Computed values

## Ni3CoGe2Si2 (Pm, #6)
DFT (PBEsol) results
formation enthalpy: -0.48 eV per atom

## AlGa2N3 (P3m1, #156), [1-100]–[0001] shear strain: +6.75%
GLLB-SC results
hole conductivity effective mass (directional harmonic mean): 0.533 m₀

## ordered Zn0.75Cd0.25S0.75Se0.25 (Amm2, #38)
DFT (PBE) results
Debye temperature from elastic constants: 283.6 K

## Nb2Pd3Se8 (Pbam, #55), under biaxial strain of -2% in the (001) plane
DFT (r2SCAN) results
me*: 0.53 m₀

## Ta2O5 (tantalum pentoxide) (Cm, #8), +1.6% strain along the [001] axis, no transverse cell relaxation
SevenNet-0 (machine-learned potential) results
ΔE vs. the undeformed cell: 2.921 meV/atom
uniaxial normal stress (compression negative): 4.380 GPa

## SiC2 (silicon dicarbide) (P-3m1, #164), under biaxial strain of -1% in the (0001) plane
Tersoff (force field) results
softest optical mode frequency at q = 0 (negative if unstable): 263.9 1/cm

## TiZr2C3 (P-3m1, #164)
DFT (PBE) results
a-axis length: 3.255 angstrom
lattice parameter c: 7.930 angstrom
calculated density: 6.080 g/cc
average distance from each atom to its closest neighbor: 2.283 angstrom

## ordered Sn0.5Si0.5SSe, freestanding sheet, in-plane εxx = εyy = -1.2%
PBEsol+SOC results
remark: doubtful
E_vac − E_VBM: 5.49 eV

## ordered Zr0.5Ti0.5Si (Pmmn, #59)
DFT (PBE) results
remark: doubtful: it includes the strain energy of another functional's geometry
formation enthalpy: -0.56 eV per atom

## Fe (I4/mmm), +0.8% uniaxial strain along [100]
DFT (PBE) results
electronic density of states near the Fermi level (within about 0.4 eV): 1.311 states/eV per atom
largest local spin magnetic moment μ_spin: 1.569 μ_B
ΔE vs. the undeformed cell: 1.052 meV/atom
uniaxial normal stress (compression negative): 3.966 GPa
measured: unstrained Fe (γ, Fm-3m): ordered moment = 0.7 μB (for Fe, neutron diffraction)

## NbTa2VC4 (Pmm2, #25)
DFT (PBEsol) results
Voigt–Reuss–Hill shear modulus: 224.7 GPa
polycrystalline Young's modulus (Hill): 548.4 GPa
νH: 0.221
polycrystalline longitudinal sound velocity: 7.569 km/s
S-wave velocity of the polycrystalline material: 4.532 km/s
Debye temperature from elastic constants: 681.6 K

## zinc-blende silicon carbide, under biaxial strain of +4.5% in the (001) plane
DFT (PBEsol) results
remark: without LO-TO splitting
top zone-centre optical mode: 735 1/cm
measured: unstrained SiC (3C (zinc blende), F-43m): highest zone-centre phonon = 797.5 cm⁻¹ (292 K, FTIR reflectance)

## GaBP2 (R3m, #160), under biaxial strain of -1% in the (0001) plane
DFT (PBE) results
perpendicular strain ε⊥ along the (0001) normal: 0.333 %

## SnGe2Si3N8 (Pm), +1% uniaxial strain along [001]
PET-OMat-S (machine-learned potential) results
cell volume per atom: 12.3 A^3/atom

## Nb2O5 (niobium pentoxide) (Pbam, #55), -0.5% uniaxial strain parallel to [010]
DFT (PBEsol) results
cell volume per atom: 17.3 A^3/atom
measured: unstrained Nb2O5 (C2/c): volume = 11.91 Å³/atom (diffraction)

## Ni2PtCoSi4 (Pm, #6), under biaxial strain of -1.2% in the (001) plane
DFT (r2SCAN) results
a-axis length: 5.117 angstrom
unit-cell edge length b: 3.328 angstrom
lattice parameter c: 5.845 angstrom
calculated density: 8.070 g/cc
average distance from each atom to its closest neighbor: 2.286 angstrom
shortest Co–neighbor distance in the first coordination shell: 2.276 angstrom